formula, space group, system, functional, result, experiment
K12Cd5BeTe11, "P1, no. 1", -, r²SCAN+rVV10, cell volume per atom 37.3 Å³ per atom, -
Ca4Ni4MoO3(PO4)(P2O7)3, P1, -, r²SCAN+U, calculated density 3.67 g/cm^3; formation energy with respect to competing phases 46 meV/atom, -
O3-NaScO2, R-3m, -, DD-r²SCANH, theoretical E_gap 7.26 eV, -
B7C2N7, "Cm, no. 8", -, r²SCAN, formation energy per atom -1.16 eV atom⁻¹, -
Ba2LaAg5Se6, "C2/m, no. 12", -, "an optimally tuned hybrid (PBE-based, with a spin-orbit correction)", theoretical smallest vertical gap minus fundamental gap at the optimally tuned hybrid level 0.23 eV, -
Mg2ZnN2, "I4/mmm, no. 139", -, HSE, theoretical minimum direct energy gap 3.27 eV, -
Fe4BAs2, I4/mcm, transition: Curie, r²SCAN linear response, MFA Curie temperature from linear-response Jij 1911 K; Curie-Weiss temperature from linear response 1911 K; magnon bandwidth from linear-response theory 934 meV, -
Cs2Pd9Pt4Rh2Te30, "P-31m, no. 162", -, r²SCAN+rVV10, net spin moment 0.00 μB per atom, -
(2 0 1) La2MgAl2O7 surface, "P-421m, no. 113", -, r²SCAN, specific surface energy 1.14 J m-2, -
Sn7Ge15IrO44(AsO4), "P1, no. 1", -, r²SCANh, net spin moment 0.00 μB per atom, -
NaBaZrSbO6, "R-3, no. 148", -, r²SCAN, B0 138 GPa, -
BaMgH3F, Pnma, -, r²SCAN0, cell volume per atom 15.9 Å³ per atom, -
triclinic BiNiO3, -, -, r²SCAN+U, calculated density 8.87 g/cm^3; formation energy with respect to competing phases 26 meV/atom, -
CsScAu2Sb2, "P63/mmc, no. 194", -, r²SCAN, cell volume per atom 29.2 Å³ per atom, -
KY2SbTe2, "P-3m1, no. 164", -, DD-RSH-CAM with spin-orbit coupling, theoretical lowest direct band-to-band transition energy minus band gap in DD-RSH-CAM 1.26 eV, -
Fe2O(PO4), "C2/c, no. 15", -, r²SCAN+U, cell volume per atom 11.2 Å³ per atom, volume = 11.10 Å³/atom (diffraction)